compound, space group, system, method, result, experiment
Mg3ZnS3Te, R3m, -, r2SCAN+rVV10, calculated minimum direct band gap 2.267 eV, -
tetragonal TiSiC2, "P-4m2, tetragonal", -, LDA (VWN), calculated minimum direct band gap 0.203 eV, -
MgZn3S4, P-4m2, -, GW (G₀W₀@HSE06), calculated minimum direct band gap 4.228 eV, "Zn0.75Mg0.25S (alloy, P63mc): band gap 3.95 eV (film, 300 K, optical transmission)"
3R-copper indium oxide, -, +0.75% [11-20] uniaxial strain, HSE06 hybrid DFT, calculated minimum direct band gap 2.634 eV; strain energy 0.349 meV atom⁻¹; uniaxial normal stress (compression negative) 1.088 GPa, -
Sr2ScO3Cl, P4/nmm, "+3% uniaxial strain along [110], other dimensions held", HSE06 hybrid DFT, calculated minimum direct band gap 5.574 eV, -
monoclinic Pb3Sn3Se2Te4, "C2/m, monoclinic", "(010) biaxial strain, ε = -1.5%", r2SCAN0, calculated minimum direct band gap 1.022 eV, -
tetragonal GeSi2, "I-4m2, tetragonal", -, HSE06 hybrid DFT, calculated minimum direct band gap 1.179 eV, -
monoclinic ordered Sn0.25Si0.375Ge0.375, "Pm, monoclinic", +1% [001] uniaxial strain, ωB97X, calculated minimum direct band gap 4.974 eV, -
cubic Na3TaS4 (sodium tetrathiotantalate), "P-43m, cubic", -, CAM-B3LYP, calculated minimum direct band gap 7.225 eV, -
trigonal CdZn5Se2Te4, "P3m1, trigonal", -, DD-RSH-CAM, calculated minimum direct band gap 1.966 eV, -
Li2TlAsBr6, R-3, -, GAM, calculated minimum direct band gap 2.529 eV, -
rhombohedral BaB2PbO6, "R-3, rhombohedral", "(10-10) biaxial strain, ε = +1%", HSE06 hybrid DFT, calculated minimum direct band gap 4.022 eV, -